According to DFT (r2SCAN), a NiAs-type AlP(11-20) slab (P6_3/mmc, no. 194) (film 7.2 angstroms in thickness) has an E_vac − E_VBM of 6.0 eV.
At the HLE17 level, Zr substituting for La in LaNi2O4 (C2/c) (1 in 4) shows a total spin moment per cell of 3.004 μ_B and a largest on-site spin moment of 0.433 μ_B.
According to r²SCAN+D3(BJ)-ATM, a neutral vacant In site (site 3 of 3) in Mg4AgIn5 (P4/mmm, no. 123) (40-site supercell, all Δμ = 0 relative to the elemental phases) (remark: doubtful: it includes the strain energy of another functional's geometry) has an energy of formation of 1.2 eV.
According to DFT (PBEsol), a B2 VRu(110) slab (Pm-3m, no. 221) (film 10.5 angstroms in thickness) has a calculated VBM–CBM gap of 0.0 eV. Experiment gives bulk VRu (CsCl type, Pm-3m) a band gap of 0 eV (a metal, no gap).
According to hybrid DFT (HSE06), Se-site P in La4PtSeS2 (P2/m, no. 10) (1 out of 4) has a substitution energy of 0.9 eV.
According to hybrid DFT (HSE06), an Al3BNP3(010) slab (Cm, no. 8) (film 5.2 angstroms in thickness) has an electron affinity of 4.8 eV.
At the vdW-DF3-opt2 level, a nanosheet of CuP2BiSe6 (R-3, no. 148) (layer count 2) shows an electron affinity of 4.3 eV.
At the HSEsol+SOC level, a Cu2HgSiS4(100) slab (I-42m, no. 121) (film 5.4 angstroms in thickness) shows a calculated VBM–CBM gap of 1.8 eV.
According to r²SCAN+rVV10, Hf-site Y (6-fold site) in Hf3Ni4Si4 (Immm, no. 71) (1 out of 9) has a substitution energy of 0.0 eV.
According to MS0, an Y2C(001) slab (Fd-3m, no. 227) (film 10.2 angstroms in thickness) has a work function φ of 2.8 eV. Experimentally, Y2C (R-3m) has a work function of 2.9 eV (polycrystal, photoelectron spectroscopy).
At the HISS level, a CaAu2In2(100) slab (I4/mmm, no. 139) (film 6.5 angstroms in thickness) shows a calculated VBM–CBM gap of 0.0 eV.
According to hybrid DFT (HSE06), a Sr2Ni2As2N(010) slab (C2/m, no. 12) (film 9.9 angstroms in thickness) has a calculated VBM–CBM gap of 0.0 eV.
At the TM level, a nanosheet of ZrBrCl shows an E_vac − E_VBM of 4.4 eV.
At the DFT (PBEsol) level, Ga-site Ge (site 3 of 4) in Ga2PAs (P1, no. 1) (+2% biaxial strain in the (010) plane (cubic {110}), 1 in 16 substituted) shows a unit cell dimension a of 3.898 angstrom, a b-axis lattice constant of 6.906 angstrom, a lattice parameter c of 6.930 angstrom, an average distance from the dopant site to its 4 nearest neighbors of 2.466 angstrom and a relative change in mean atomic volume of 0.411 %.
According to DFT (r2SCAN), a HfFeGe(100) slab (I4/mmm, no. 139) (film 3.7 angstroms in thickness) has a net magnetization of 0.5 μB/atom.
At the DFT-LDA level, Si-site Se in Si2CN4 (Pc, no. 7) (1 out of 8) shows a substitution energy of 6.4 eV.
According to r²SCAN+rVV10, NbTi2Mo2S10 (Cm, no. 8) has a DOS within ~0.4 eV of EF of 0.468 states/eV per atom.
According to DFT (PBEsol), a neutral vacant Y site in YSc4AlN6 (Pmm2, no. 25) (supercell of 48 atoms) has a calculated largest energy gap near the Fermi level of 0.421 eV and a calculated HOMO-LUMO gap of 0.000 eV.
According to DFT (r2SCAN), Se-site Cl (next to 6 Sn) in Pb2Sn4S3Se3 (P-3m1, no. 164) (1 out of 9) has a unit cell dimension a of 4.206 angstrom, a lattice parameter c of 21.02 angstrom, an average distance from the dopant site to its 6 nearest neighbors of 3.139 angstrom and a relative change in mean atomic volume of 1.418 %.
At the DFT (r2SCAN) level, a TlCdSbBr6(11-20) slab (P312, no. 149) (film 10.7 angstroms in thickness) shows an electron affinity of 3.9 eV.
According to LAK, a neutral vacant Sn site in AgSn4 (C2/m, no. 12) (supercell of 30 atoms) has a DOS within ~0.4 eV of EF of 0.404 states/eV per atom.
According to DFT (PBEsol), Cu-site Ag (12-fold site) in Cu7Al6 (R-3m, no. 166) (1 out of 28) (remark: doubtful) has a DOS within ~0.4 eV of EF of 0.302 states/eV per atom.
According to DFT (PBEsol), a RhAu8(001) slab (I4/mmm, no. 139) (film 8.1 angstroms in thickness) has a surface energy γ of 1.4 J/m2.
At the MACE-MPA-0 (machine-learned potential) level, Mo-site vanadium in TiMoC (I4_1md, no. 109) (1 out of 10) shows a substitution energy of -0.3 eV.